DFT results

DFT (PBE) predicts that trigonal ordered Ge$_{0.25}$Si$_{0.75}$ (space group P3m1) has a V/N of 21 Å^3/atom. DFT (PBEsol) gives 3C-SiC (space group F-43m) a V/N of 10 Å^3/atom. In the lab, SiC (F-43m) shows a volume of 10.35 Å³/atom (diffraction).